With PET-OMAD-S (machine-learned potential), we obtain for a (010)-oriented TiIrSi2 surface (P21/m, No. 11) (4.0 Å film) a surface energy of 1.76 J/m^2.

Calculations on a (11-20)-oriented ScGaO3 surface (R3c, No. 161) (5.2 Å film) with LDA (remark: doubtful: it includes the strain energy of another functional's geometry) yield a surface energy of 1.59 J/m^2.

With rev-vdW-DF2, we obtain for TiHfCN (R3m, No. 160) a density of states N(E) averaged over approximately EF ± 0.4 eV of 0.300 states/eV per atom.

Calculations on a neutral Nb-on-Mo antisite (NbMo) in NbMoS4 (P-6m2, No. 187) (24-atom cell, from the pure elements) with LDA (remark: doubtful: it includes the strain energy of another functional's geometry) yield an E_form of -0.44 eV.

With PBE, we obtain for an ultrathin sheet of HfTeS2 (P21/m, No. 11) (2 layers) a WF of 4.73 eV.

Calculations on the (100) surface of LaIrSi3 (I4mm) (8.6 Å film) with PBE yield a ⟨dNN⟩ of 2.532 angstrom, a geometric slab thickness excluding atomic radii of 6.502 angstrom and a minimum distance between any two atoms of 2.316 angstrom.

Calculations on ZnHgIn4S8 (F-43m, No. 216) with PBE yield a ne − no of 0.000.

Calculations on the (010) surface of GeSnO4 (Cmmm) (10.0 Å film) with PBEsol yield a computed VBM–CBM gap of 0.60 eV.

With MACE-MPA-0 (machine-learned potential), we obtain for CuSnAs2 (I-42d, No. 122) a lowest ω_opt(Γ) (< 0 if imaginary) of 65.56 1/cm.

Calculations on Ca2SeO (P4/mmm) with SCAN (remark: doubtful: the cell and its end members may not have kept one structure) yield a mixing energy relative to CaSe and CaO in the Fm-3m structure of 442.4 meV atom⁻¹.

With LDA, we obtain for YAlN2 (R3m, No. 160) (remark: doubtful: it includes the strain energy of another functional's geometry) a heat of formation of -1.51 eV atom⁻¹.

With SevenNet-l3i5+D3(BJ) (machine-learned potential), we obtain for HfSSe (P-3m1, No. 164) a heat of formation of -1.52 eV atom⁻¹.

With PW91, we obtain for Li3TlTe3 (Pm-3m) (remark: doubtful) a density of states N(E) averaged over approximately EF ± 0.4 eV of 0.367 states/eV per atom.

With PBEsol, we obtain for InAlPAs (Pmm2) a volume per atom of 24.0 Å3/atom.

Experiment gives undoped SrCl2 (Fm-3m) a band gap of 7.5 eV (Cl K and L2). Calculations on Ca on the Sr site (CaSr) in fluorite-type SrCl2 (Fm-3m, No. 225) (1 in 16) with PBE+D4 yield a computed largest energy gap near the Fermi level of 5.282 eV and a computed energy gap between occupied and unoccupied states of 5.282 eV.

When LaMn2Si2 (I4/mmm) is measured, the volume is 17.96 Å³/atom (diffraction). With PET-OMat-S (machine-learned potential), we obtain for LaMn2Si2 (I4/mmm, No. 139) a volume per atom of 17.1 Å3/atom.

Calculations on In on the Sn site (InSn) (site 1 of 4) in Sn4Ge2SeTe5 (P3m1, No. 156) (1 in 12) with PBEsol (remark: doubtful) yield a total spin magnetic moment of the cell of 0.000 μB and a max. atomic spin moment ms of 0.000 μB.

In the lab, GaN (F-43m) shows a band gap of 3.3 eV (zincblende, 0 K, direct). Calculations on zinc-blende GaN (F-43m, No. 216) with r²SCAN yield a computed VBM–CBM gap of 2.35 eV.

Calculations on In4Ga2As3P3 (P1, No. 1) with HSE06 (remark: doubtful: it includes the strain energy of another functional's geometry) yield a mixing energy relative to In2GaP3 and In2GaAs3 in the Imm2 structure of 9.026 meV atom⁻¹.

Calculations on P substituting for As (site 2 of 2) in NaLiFe2As2 (P4mm) (1 in 8) with revTPSS (remark: doubtful: it includes the strain energy of another functional's geometry) yield a ΔE_sub of -0.63 eV.

Calculations on Cl on the O site (Cl_{O}) in rutile VO2 (P42/mnm, No. 136) (1 in 16) with LDA yield a ΔE_sub of 2.71 eV.

With PBEsol, we obtain for Mg3ZnCd2Te6 (Cm, No. 8) a K0 of 40 GPa.

With PBEsol, we obtain for a (111)-oriented CaF2-type PtAl2 surface (3.4 Å film) a WF of 4.25 eV.

With vdW-DF-C09, we obtain for Hg on the Al site (HgAl) (next to 3 As and 1 P) in ordered AlP0.5As0.5 (P3m1, No. 156) (1 in 18) (remark: doubtful: it includes the strain energy of another functional's geometry) a ΔE_sub of 1.67 eV.